compound  space group  case  functional  result  experiment
Na4 P2 Zn1  #166  -  r2SCAN+rVV10  volume per atom 25 Å3/atom  -
H10 Mg3 Rb4  #64  -  r2SCAN with spin–orbit coupling  magnitude of the valence-band spin splitting 0.00 meV; valence-band linear Rashba/Dresselhaus spin-splitting coefficient 0.00 eV Å; conduction band spin-splitting energy 0.00 meV; spin-splitting coefficient αCB 0.00 eV Å  -
Au1 Ir1 Sn4  #123  -  r²SCAN  K0 96 GPa  -
double perovskite Sr2MnMoO6  #14  -  HSE06  largest unsigned sphere-projected magnetic moment among manganese sites 4.18 μ_B  ordered moment = 4.17 μB (for Mn, 1.8 K, neutron powder diffraction)
ordered Na0.5Li1.5NpS3  #12  -  r2SCAN shifted to the HSE06 gap  long-wavelength refractive index 2.39; ion-clamped dielectric constant 5.72; real refractive index (589 nm) 2.65; long-wavelength refractive-index anisotropy 0.212; double refraction for 589 nm light 0.317; direct absorption onset at α = 1 μm⁻¹ 2.21 eV  -
SrCa2Se3  Immm  -  r2SCAN+rVV10 shifted to the HSE06 gap  long-wavelength refractive index 2.22; ion-clamped dielectric constant 4.93; real refractive index (589 nm) 2.33; long-wavelength refractive-index anisotropy 0.002; double refraction for 589 nm light 0.003; Abbe number (νd) 16  -
Cl5 Fr1 Pb2  #140  -  r2SCAN+rVV10 shifted to the HSE06 gap  long-wavelength refractive index 2.00; ion-clamped dielectric constant 4.00; real refractive index (589 nm) 2.06; long-wavelength refractive-index anisotropy 0.064; double refraction for 589 nm light 0.075; Abbe number (νd) 23  -
Eu2SiO4 (europium(II) orthosilicate)  #62  -  r²SCAN  average Bader volume per Eu atom 17.8 Å^3; average Bader volume per Si atom 2.7 Å^3; average Bader volume per O atom 14.4 Å^3  -
O5 P1 Sb1  #19  121Sb Mössbauer spectrum  r²SCAN  Sb isomer shift δ (vs. InSb) 9.32 mm/s; Sb quadrupole interaction eQV_zz -4.64 mm/s; Sb-site Vzz 10.6 ×10²¹ V/m²; EFG asymmetry parameter η at the Sb site 0.52  -
O7 Ti2 V2  #1  -  r2SCAN+U  elastic constant C45 -3.8 GPa; elastic constant C46 9.7 GPa; elastic constant C56 -12.0 GPa  -
B20 Ni21 Sn1  #221  -  r²SCAN  modulus of rigidity (G) 98.8 GPa; Young modulus 256 GPa; transverse contraction ratio 0.30; calculated density 7.18 g cm⁻³; inverse volume compressibility 210 GPa; universal elastic anisotropy index 0.12  -
Ba1 Mg2 Pt1 Si1  #107  -  r²SCAN  CIE L* 80; CIELAB red-green coordinate a* -5; CIELAB b* 7; metric chroma C*ab 9  -
As1 Cd1 Na1 O4  #62  -  HSE06  calculated smallest direct band-gap energy Eg,dir 4.06 eV; calculated fundamental gap including spin–orbit effects 4.06 eV  -
K3V2MoO8  P-3m1  -  r2SCAN+U  E_above_hull 0.0 meV/atom; calculated density 3.48 g cm⁻³  -
La3Ti3O8Se2  P21/m  -  r2SCAN+U  average Bader volume per La atom 19.1 Å^3; average Bader volume per Ti atom 7.7 Å^3; average Bader volume per O atom 13.8 Å^3; average Bader volume per Se atom 32.6 Å^3  -
Ce1 N2 Pa1 Se1  #107  -  r²SCAN  calculated band gap 0.0 eV  -
As4 Pd1 Pt3 Sr2  #115  -  r²SCAN  reflectivity (450 nm) 31 %; reflectivity (550 nm) 47 %; reflectivity (633 nm) 58 %; reflectivity (650 nm) 61 %  -
Cl3 Co1 Li1  #11  -  r2SCAN+U+rVV10  maximum spin moment within an atomic sphere 2.58 μ_B  -
F3 Sn1  #132  -  r²SCAN  volume per atom 15 Å3/atom  -
Cs2 F2 H4 Si1  #12  -  r²SCAN  ⟨q_Bader⟩(Cs) 0.86 e; ⟨q_Bader⟩(Si) 3.01 e; ⟨q_Bader⟩(H) -0.73 e; ⟨q_Bader⟩(F) -0.91 e  -
cubic strontium ferrate(IV)  -  -  r2SCAN+U  ⟨q_Bader⟩(Sr) 1.63 e; ⟨q_Bader⟩(Fe) 1.97 e; ⟨q_Bader⟩(O) -1.20 e  -
Cl1 S1 Sr1 Tl1  #160  -  r2SCAN+rVV10  conduction-band effective mass parallel to the ab plane 1.2 mₑ; effective electron mass in the c direction 2.4 mₑ  -
Y5Cu2Au3Al15  I4mm  -  r²SCAN  absorption cross section per unit volume of a small sphere in water from 400 to 700 nm 12 μm²/μm³; absorption cross section per unit volume of a small sphere in water from 700 to 1350 nm 4.3 μm²/μm³  -
Ge6 Ir4 Y1  #121  -  r²SCAN  Y 4d projected DOS at the Fermi level (states/eV per Y atom) 0.27; Ir 5d projected DOS at the Fermi level (states/eV per Ir atom) 0.16; Ge 4s projected DOS at the Fermi level (states/eV per Ge atom) 0.029; Ge 4p projected DOS at the Fermi level (states/eV per Ge atom) 0.17  -